First-principles data

## MnPtSn (space group P42/mmc)
rev-vdW-DF2 results
net moment: 1.40 μB per atom
experiment: MnPtSn (C1b, F-43m): saturation moment per atom = 1.14 μB

## Mn3FeGe2O8 (space group Imma)
r²SCAN results
net moment: 0.07 μB per atom

## Y2Mn2S7 (space group Fd-3m)
GGA-PBEsol results
net moment: 0.55 μB per atom

## NiFe (space group R-3m)
r²SCAN results
net moment: 1.73 μB per atom
experiment: NiFe (alloy, Fm-3m): saturation moment per atom = 1.64 μB (magnetic induction)

## HfZr2VO8 (space group Amm2)
r²SCAN results
net moment: 0.08 μB per atom

## NbVO4 (space group Cmmm)
GGA-PBEsol results
remark: not the ground state
net moment: 0.00 μB per atom

## LiMnS2 (space group R-3m), -1.5% (10-10) biaxial strain
GGA-PBE results
remark: not the ground state
net moment: 1.00 μB per atom

## murdochite-type Ni6MnO8
GGA-PBE results
remark: not the ground state
net moment: 0.92 μB per atom